Mg3Nb6O11 (P-3m1) | r2SCAN (remark: without LO-TO splitting) | top optical phonon: 709 cm-1
In3Ir2Sc3 (P-62m) | Eliashberg theory (on r2SCAN's linear response, with PBEsol's spin-orbit correction) | Sommerfeld coefficient γ in r2SCAN, with any correction for spin-orbit coupling: 17.88 mJ/(mol K²) | superconducting temperature by anisotropic Eliashberg theory in r2SCAN, with any correction for spin-orbit coupling: 1.5 K | electron-phonon coupling λ in r2SCAN, with any correction for spin-orbit coupling: 0.50 | superconducting temperature by isotropic Eliashberg theory in r2SCAN, with any correction for spin-orbit coupling: 1.1 K | London penetration depth without defects in r2SCAN, with any correction for spin-orbit coupling: 58 nm | coherence length without defects in r2SCAN, with any correction for spin-orbit coupling: 371 nm
Ir5Pt4 (I4/mmm) | r2SCAN | density: 21.86 g/cm³ | energy above competing phases: 82 meV/atom | cohesive energy: 6.40 eV/atom | states at Fermi level: 1.28 per eV per atom
Al4SiC4 (P63mc) | r2SCAN+rVV10 | volume: 11.2 Å³/atom; vs experiment: volume = 11.20 Å³/atom (298 K, diffraction)